Simulation summary

| crystal | space group | system | method | remark | result | measured |
|---|---|---|---|---|---|---|
| Nb2Al3 | I4/mmm | - | r²SCAN | - | volume per atom 16.6 Å³/atom | - |
| CsCl-type YCu | - | - | r2SCAN+rVV10 | - | mass density 6.18 g cm⁻³; decomposition energy (negative if stable) 17 meV atom⁻¹; cohesive energy per atom 4.45 eV/atom; N(E_F) 0.53 per eV per atom | - |
| Ba3SnN | P4/mmm | no spin | r²SCAN | - | formation energy -0.67 eV/atom | - |
| raspite (lead tungstate) | - | - | DD-RSH-CAM with spin-orbit coupling | - | calculated E_gap 4.65 eV | optical gap = 3.75 eV (6 K, exciton band from reflectance with Kramers-Kronig analysis) |
| Y2GaC | P6_3/mmc | - | r²SCAN | - | net magnetization 0.08 μ_B/atom | - |
| Hg2Al(BC4N4)3(CN)4 | P3m1 | - | HSE06+D3 | - | calculated fundamental gap including spin–orbit effects 6.05 eV; mass density 2.18 g cm⁻³; decomposition energy (negative if stable) 734 meV atom⁻¹ | - |
| Pb3CrO6 | Cmc2_1 | - | r²SCAN | - | formation energy -1.57 eV/atom | - |
| ZrMnGe | Pnma | (101) surface | r²SCAN | on (101), nearest to Mn | r2SCAN dissociative adsorption energy of H2 (adjacent fragments) -2.16 eV | - |
| ordered CdSe0.5S0.5 | Pna2_1 | (320) surface plane | r²SCAN | - | surface energy σ 0.38 J/m^2 | - |
| K2AuAsS4 | P2_1/m | - | an optimally tuned hybrid (PBE-based) | - | short-range HFX fraction α_SR (tuned) 36.1 %; Wannier function spread (tuning orbital) 1.99 Å² | - |
| MnCo2Al4 | I4/mmm | - | r²SCAN | - | largest atomic magnetic moment 3.00 μ_B; magnetisation μ_0M 0.17 T; abs(P(E_F)) 35 %; energy gain of the FM state over the most stable alternative spin configuration 10 meV per magnetic atom | - |
| La5Pb4 | Pnma | - | r2SCAN+rVV10 | - | volume per atom 34.1 Å³/atom | - |
| Mo2TcSe3 | P21/m | - | r²SCAN | - | bulk modulus K 25 GPa | - |
| ordered Ga0.5Al0.5Sb | P-4m2 | (100) surface plane | r²SCAN | - | surface energy σ 0.61 J/m^2 | - |
| OsAl | Pm-3m | (111) surface plane | r²SCAN | - | vacuum work function 4.91 eV | - |
| In2Bi | P63/mmc | (11-20) surface | RPBE | - | vacuum work function 3.79 eV | - |
| strontium aluminate (SrAl2O4) | P2_1 | start: r²SCAN | G0W0 from r2SCAN | - | smallest direct quasiparticle gap from G0W0 on top of r2SCAN 7.41 eV; r2SCAN-based G0W0 direct–fundamental gap difference 0.09 eV | optical gap = 6.5 eV (onset of fundamental absorption in VUV spectra) |
| Ti3MoRh | Cmcm | (010) surface plane | r²SCAN | on (010), next to Ti | r2SCAN dissociative adsorption energy of H2O (adjacent fragments) -2.68 eV | - |
| iron aluminate (FeAl2O4) | I4_1/amd | - | r²SCAN | - | net magnetization 0.00 μ_B/atom | - |
| Th3P4-type zirconium(IV) nitride | - | - | r²SCAN | - | net magnetization 0.00 μ_B/atom | - |
| MgV2O5 | Cmcm | - | r²SCAN | - | mass density 3.40 g cm⁻³; cohesive energy per atom 5.89 eV/atom | - |
| ZnP2 | Imm2 | - | HSE06 | - | calculated E_gap 0.00 eV | ZnP2 (β): band gap = 1.6 eV (single crystal, direct, forbidden transition, E perpendicular to c, optical absorption) |
| thortveitite-type scandium pyrogermanate | C2/m | neutral missing oxygen atom, O-rich | HSE06 | - | E_form 2.99 eV | - |
| Mg2Ge3O8 | C2/m | - | r2SCAN, without spin-orbit coupling, over all directions | - | electron effective mass 0.35 mₑ | - |
| Nb | Im-3m | - | PBEsol | - | bulk modulus K 184 GPa | bulk modulus = 170.3 GPa (bcc, polycrystal, 298 K) |
| Cs3Ca2Br7 | I4/mmm | - | r²SCAN | - | shear modulus G 9 GPa; Young's modulus 22 GPa | - |
| YScAl | Cmcm | (061) surface plane | r2SCAN+rVV10 | - | vacuum work function 3.42 eV | - |
| scandium oxide (Sc2O3) | R-3 | - | HSE06 | - | calculated E_gap 6.09 eV | Sc2O3 (Ia-3): band gap = 6.0 eV (approximate) |
| Ta6CN2 | P-31m | (10-10) surface plane | r²SCAN | - | vacuum work function 3.91 eV | - |
| LiCu3 | I4/mmm | (112) surface plane | RPBE | on (112), O next to Cu and Li, H to Cu | dissociative chemisorption energy of H2O with fragments on neighbouring sites at the RPBE level -0.70 eV | - |
| zircon lutetium orthovanadate | - | - | r²SCAN | - | mass density 6.30 g cm⁻³; decomposition energy (negative if stable) -195 meV atom⁻¹; cohesive energy per atom 6.64 eV/atom | density = 6.266 g/cm³ (zircon-type, single crystal, 296 K, X-ray density, single-crystal X-ray diffraction) |
| Sr10Fe10O29 | Pmmm | - | r²SCAN | - | largest atomic magnetic moment 3.36 μ_B; magnetisation μ_0M 0.00 T; abs(P(E_F)) 0.00 %; energy gain of the FM state over the most stable alternative spin configuration -26 meV per magnetic atom | SrFeO2.9 (alloy, perovskite): ordered moment = 2.3 μB (for Fe, 4 K, average over Fe3+ and Fe4+, oxygen-deficient) |